Computed values

formula; space group; system; experiment; theory; remark; result
intermetallic Au7Zn2Ga2; Imm2, No. 44; -; -; MACE-MPA-0 (machine-learned potential); -; formation energy -0.14 eV/atom
intermetallic LaAuCu4; F-43m, No. 216; Pt_Au center, on 1 of 4 sublattice sites; -; r²SCAN+SOC; doubtful: it includes the strain energy of another functional's geometry; substitution energy -0.14 eV
CaPdPtGe2; I-4m2; (100) surface, 8.6 Å film; -; r2SCAN; -; surface energy 0.99 J/m2
intermetallic IrRhGa8Al2; I422, No. 97; -; -; HSE06; -; "density of states within about 0.4 eV of the Fermi level 0.286 states/eV per atom; shear modulus (Hill average) 37.76 GPa; Young's modulus (Hill average) 101.2 GPa; highest zone-centre vibration of the computed cell 452.8 cm⁻¹; energy of mixing from IrGa4Al and RhGa4Al in the I4/mcm structure -0.872 meV/atom; Poisson's ratio (Hill average) 0.340"
YBiO3 (yttrium bismuth oxide); R3c, No. 161; -; -; HSE06; -; "lattice constant a 6.052 Å; lattice constant c 15.20 Å"
molybdenum triselenide; Cmcm, No. 63; -; -; r²SCAN+rVV10; -; "density of states within about 0.4 eV of the Fermi level 0.526 states/eV per atom; shear modulus (Hill average) 25.74 GPa; Young's modulus (Hill average) 63.47 GPa; Poisson's ratio (Hill average) 0.233"
ordered Sn0.5Si0.5O2; Cmmm, No. 65; -; -; B3LYP; -; "calculated widest gap near the Fermi level 4.216 eV; calculated gap between filled and empty levels 4.216 eV"
intermetallic La2Pd3Zn6; P-62m, No. 189; -; -; PET-OMat-S (machine-learned potential); -; bulk modulus 71 GPa
intermetallic Mo6PtNi; P4/mmm, No. 123; neutral V_Ni center, 32-atom simulation cell, with respect to the elemental phases; -; AM05; doubtful: it includes the strain energy of another functional's geometry; formation energy 3.29 eV
Hf8CN4; R-3m, No. 166; -; -; PBEsol; -; density of states within about 0.4 eV of the Fermi level 0.426 states/eV per atom
Ti5Al2C3 (titanium aluminum carbide); R-3m, No. 166; -; a = 3.064, c = 48.23 Å (powder, X-ray diffraction); r2SCAN; -; "lattice constant a 3.067 Å; lattice constant c 48.49 Å"
Na2CdBr4 (sodium cadmium bromide); Cmmm, No. 65; -; -; PBEsol; -; "lattice constant a 8.452 Å; lattice constant b 11.79 Å; lattice constant c 4.068 Å; density 3.916 g/cm³; mean distance to the nearest neighbour 2.826 Å; mean distance from Br to its 4 nearest neighbours 2.885 Å"
tin(IV) oxide (0 0 1); Fd-3m, No. 227; t_film = 4.5 Å; SnO2 (P42/mnm): electron affinity = 4.9 eV; HSE06@PBE; -; electron affinity 4.78 eV
Ga3AlSb4; Pm; In substituting for Al, 1 in 4; -; vdW-DF-cx; doubtful: it includes the strain energy of another functional's geometry; substitution energy 0.25 eV
Cd3ZnTe2Se2; C2, No. 5; -; -; vdW-DF-cx; -; volume 30.2 Å³/atom
wolframite indium orthotantalate; -; Mo_Ta center, on 1 of 4 sublattice sites; -; HSE06; -; "calculated widest gap near the Fermi level 2.384 eV; calculated gap between filled and empty levels 1.732 eV; net spin moment of the cell 1 μB"